Calculated properties

zinc-blende gallium phosphide by PBE+D3 -> atomic volume 21 Å³ per atom [observed: volume 20.24 Å³/atom (diffraction)]
eta-Sn4Au (#68), (001)-oriented surface, 10.0 Å film by PET-OMAD-S (machine-learned potential) -> surface energy 0.6 J/m²
hexagonal FeCo (#187), (11-20)-oriented surface, 3.6 Å film by DFT-PBE -> D(E) averaged from about 0.2 eV below to about 0.2 eV above EF 0.994 states/eV per atom, spin polarization near EF -50.79 %
orthorhombic CFTS (#42), silver-on-copper substitution (Ag_Cu), 1 in 8 by DFT-PBEsol -> lattice parameter along the a axis 7.641 Å, lattice parameter b 7.645 Å, unit cell dimension c 10.58 Å, mean dopant-site bond length (CN = 4) 2.457 Å, ΔV_atom/V_atom 1.692 %
rhombohedral dimolybdenum nitride (#166), (10-11)-oriented surface, 12.2 Å film by DFT (LDA) -> average nearest-neighbor distance 2.081 Å, slab thickness between the outermost nuclei 10.48 Å, minimum distance between any two atoms 2.027 Å
Si5GeN8 (Pm), neutral Si vacancy (site 1 of 5), 28-atom cell by DFT-PBEsol (remark: doubtful: the moment doesn't fit the electron count, so bands are partly filled on this k-mesh) -> net spin magnetisation per cell 3.518 μ_B, highest spin moment of any atom 0.358 μ_B
WSSe, 2D sheet by DFT (r2SCAN) -> calculated max. energy gap near EF 1.797 eV, calculated occupied-unoccupied gap 1.797 eV
orthorhombic In4CuAg (#67), (110)-oriented surface, 7.0 Å film by DFT-PBEsol (remark: doubtful) -> D(E) averaged from about 0.2 eV below to about 0.2 eV above EF 0.408 states/eV per atom
cubic gallium arsenide, (110)-oriented surface, 14.2 Å film by HSE06@PBE -> calculated energy band gap 1.3 eV [observed: bulk GaAs (F-43m): band gap 1.4 eV (300 K)]
RbLi2H3 (P-3m1) by MACE-MPA-0 (machine-learned potential) -> atomic volume 13 Å³ per atom
cubic Zr3HfN4 (#221), sulfur-on-nitrogen substitution (S_N) (next to 6 Zr), 1 in 32 by DFT-PBEsol (remark: doubtful) -> substitutional energy 2.5 eV
Hf3Se2S4, 2D sheet by hybrid DFT (HSE06) (remark: doubtful: it includes the strain energy of another functional's geometry) -> mixing energy relative to isostructural HfSe2 and HfS2 sheets -1.021 meV/atom
orthorhombic WHfO4 (#65), (100)-oriented surface, 10.1 Å film by DFT-PBEsol -> D(E) averaged from about 0.2 eV below to about 0.2 eV above EF 0.437 states/eV per atom
wurtzite ZnS (P63mc), (10-10) surface, 6.5 Å film by hybrid DFT (HSE06) -> calculated energy band gap 3.7 eV [observed: bulk ZnS (2H, P63mc): band gap 3.91 eV (2 K, gap at Gamma)]
orthorhombic Ta2HfSi6 (#21), (001)-oriented surface, 19.9 Å film by DFT-PBE (remark: doubtful: it includes the strain energy of another functional's geometry) -> surface energy 2.3 J/m²
Cu2O (Pn-3m) by vdW-DF-C09 (remark: doubtful: it includes the strain energy of another functional's geometry) -> enthalpy of formation -0.4 eV atom⁻¹ [observed: formation enthalpy -168.6 kJ/mol (cuprite, 298 K)]
Bi3SbS6, tin-on-bismuth substitution (Sn_Bi) (site 2 of 3) in a sheet, 1 in 6 by DFT-PBEsol (remark: doubtful) -> electron work function 5.5 eV
GaAl3P2As2 (Pm), neutral As-on-P antisite (next to 3 Al and 1 Ga), 32-atom cell, from the pure elements by PBE+D3 (remark: doubtful: it includes the strain energy of another functional's geometry) -> energy of formation 0.3 eV
corundum-type Ti2O3 (R-3c), (10-11) surface, 6.3 Å film by BLYP -> electron work function 3.3 eV [observed: Ti2O3 (R-3c): work function 3.9 eV (single crystal, (10-12) face, UHV cleaved)]
Hg3S2Se (I-4m2), (100) surface, 4.2 Å film by DFT-PBEsol -> valence band maximum below the vacuum level 5.4 eV
SiGe3 (P-4m2) by DFT-PBE (remark: doubtful: the gap is so narrow that the bands may be crossed or inverted) -> calculated energy band gap 0.1 eV
ZrSiC2 (R3m), neutral O interstitial, 64-atom cell, from the pure elements by SevenNet-l3i5 (machine-learned potential) -> energy of formation -2.4 eV
trigonal CuLi5Cl6 (#156), neutral vacant chlorine site (Vac_Cl) (site 4 of 6), 36-atom cell by DFT-PBE -> mean radial shift ⟨Δr⟩ of the defect's first neighbours (negative if inward) -0.248 Å, maximum atomic displacement in the host lattice 0.628 Å
AlSnN2Br, (100) film, about 7 Å thick (on the ordered crystal's own axes), with I for the outermost Br by DFT-PBEsol -> average nearest-neighbor distance 2.021 Å, thickness between the outermost atoms 6.913 Å, substituent–host nearest-neighbor distance in the film 2.755 Å